Q: What does HSE06@PBE give for 3R-AgInO2 (under biaxial strain of +3.6% in the (0001) plane)?
A: The calculated band gap is 1.44 eV.
Experiment gives AgInO2 (R-3m) an optical gap of 2.1 eV (from a Tauc plot, at an unstated temperature, by diffuse reflectance, on a powder).

Q: What does r2SCAN meta-GGA give for AlB2-type TaB2 (biaxially strained by -3% in the (11-20) plane, cell otherwise fixed)?
A: The calculated band gap is 0.00 eV.
In the lab, unstrained TaB2 (P6/mmm) shows a band gap of 0 eV (metallic, no gap).

Q: What does optB88-vdW give for B2 MgAg (space group Pm-3m, #221)?
A: The calculated band gap is 0.00 eV.
When it is measured, the band gap is 0 eV (metallic, no gap).

Q: What does DFT (PBEsol) give for TiWAl6 (space group Cmmm, #65)?
A: The calculated band gap is 0.00 eV.

Q: What does HSE06@PBE give for α-quartz SiO2 (space group P3_121, #152) ([0001] axis strained uniaxially by +2.4%)?
A: The calculated band gap is 7.61 eV.
When unstrained SiO2 (P3121) is measured, the band gap is 8.6 eV (XPS valence edge plus core-level electron energy loss onset).

Task: estimate the HSE06@PBE result for Li8Se3O (space group Pm-3m, #221).
Answer: calculated band gap 3.34 eV

Q: What does DFT (PBEsol) give for Ta2CuAl5 (space group P4/mmm, #123)?
A: The calculated band gap is 0.00 eV.

Q: What does DFT-LDA give for NaInSe2 (space group R-3m, #166)?
A: The calculated band gap is 0.90 eV.

Q: What does PBEsol+D3(BJ) give for w-AlN (under biaxial strain of -0.5% in the (0001) plane)?
A: The calculated band gap is 4.28 eV.
In the lab, unstrained AlN (2H, P63mc) shows a band gap of 6.2 eV (300 K).

Task: estimate the DFT (PBEsol) result for AgGaTe2 (space group I-42d, #122) (keeping the AgInTe2 lattice).
Answer: calculated band gap 0.00 eV
When unstrained AgGaTe2 (chalcopyrite, I-42d) is measured, the band gap is 1.31 eV (300 K, direct).

Q: What does LAK give for ceria (CeO2) ([111] axis strained uniaxially by +2%)?
A: The calculated band gap is 2.12 eV.
Experiment gives unstrained CeO2 (Fm-3m) an optical gap of 3.25 eV (from O 2p to Ce 4f states, at an unstated temperature, by diffuse reflectance).

Task: estimate the DFT (PBE) result for Ga2InAs2Sb (space group I-4m2, #119).
Answer: calculated band gap 0.00 eV